r2SCAN+rVV10 gives FeAlSb [I4/mmm] a net moment of 0.00 μB per atom.
r2SCAN+rVV10 predicts that KTaO2 [P63/mmc] has a volume of 12.4 Å³ per atom.
r2SCAN predicts that a Lu₂Ni₉Al(001) slab [Cmmm] has a surface energy of 2.16 J/m².
r2SCAN+rVV10 predicts that TlSbS₂ [R3̄m] has a volume of 25.5 Å³ per atom. Measurements on TlSbS2 (P-1) find a volume of 26.66 Å³/atom (diffraction).
r2SCAN+rVV10 gives Cu₂O [Pn3̄m] a shear modulus of 6.2 GPa and a Young's modulus of 18.3 GPa. Experimentally, it has a shear modulus of 10.35 GPa (Cu2O type, Hill average from single-crystal elastic constants, ultrasonic pulse) and a Young's modulus of 30.12 GPa (cuprite).
HSE06 predicts that Cs₂HgS₂ [Pbam] has a computed least direct gap of 3.34 eV and a computed band gap with spin-orbit coupling of 3.29 eV.
r2SCAN gives ZrSi₃ [P4/mmm] a net moment of 0.00 μB per atom.
r2SCAN gives BeWN₂ [Pnnm] a bulk modulus of 279 GPa.
r2SCAN gives Y₄Sc₅Zr₂Rh₉B₁₆ [P6̄m2] a net moment of 0.00 μB per atom.
r2SCAN with spin-orbit coupling, self-consistent gives ThMnAl [Imma] a self-consistent anisotropy constant K in r2SCAN of 0.82 MJ/m³ and a self-consistent anisotropy energy per magnetic atom in r2SCAN of 0.320 meV.
r2SCAN+rVV10 predicts that a pyrite-type RuSe₂(110) slab has a surface energy of 1.63 J/m².
r2SCAN predicts that ZrTi2N4 [Pnma] has a volume of 10.6 Å³ per atom.
an independent-particle absorption spectrum (r2SCAN, shifted to G0W0's gap) gives CdGaAlS4 [I-4] (gap: G0W0, wavelength: 589, thickness: 500) a computed height of the onset of absorption above the band gap of 0.04 eV, a refractive index at 589 nm of 2.24 and a birefringence at 589 nm of 0.010.
r2SCAN predicts that ZnNbN [P3m1] (remark: the magnetic order is undecided) has a largest atomic moment of 0.08 μB, a magnetisation of 0.00 T, a size of the spin polarisation at Fermi level of 13 % and a lead of parallel spins over the best other order of 0.0 meV per magnetic atom.
r2SCAN+rVV10 gives LiGa(CO3)2·10H2O [P-1] a volume of 7.3 Å³ per atom.
HSE06 predicts that CaV6Re4O24 [R-3] has a net moment of 0.00 μB per atom.
r2SCAN+rVV10 predicts that ordered AgAlTe₁.₅S₀.₅ [C2] has a shear modulus of 17 GPa and a Young's modulus of 46 GPa.
r2SCAN predicts that LaYIrO5 [P4/m] has a net moment of 0.00 μB per atom.
r2SCAN+U predicts that Fe₇(BF₄)₂F₁₈ [P1̄] has a net moment of 0.11 μB per atom.
r2SCAN+rVV10 gives RbNaLiMn₃P₃ [P4mm] a bulk modulus of 37 GPa.
r2SCAN predicts that Mn2CuAl [Fm-3m] has a density of 6.13 g/cm³, an energy above competing phases of 88 meV/atom, a cohesive energy of 3.62 eV/atom and a states at Fermi level of 0.43 per eV per atom.
diffusion Monte Carlo on cohesion (with LDA's fixed nodes) gives As₂Te₂Se [R3̄m] a cohesive energy by diffusion Monte Carlo of 2.60 eV per atom.
r2SCAN gives Si₃B₁₀C [Cm] an energy of formation of 0.01 eV per atom.
r2SCAN gives ScB [R-3m] a density of 3.40 g/cm³, an energy above competing phases of 11 meV/atom, a cohesive energy of 5.78 eV/atom and a states at Fermi level of 0.39 per eV per atom.